Within PBEsol, La5Pb3C in P63/mcm is found to have a volume of 29.7 Å^3/atom. As measured, HfO2 (P21/c) has a volume of 11.53 Å³/atom (diffraction). Within RPBE, anatase hafnium(IV) oxide in No. 141 is found to have a volume of 14.7 Å^3/atom.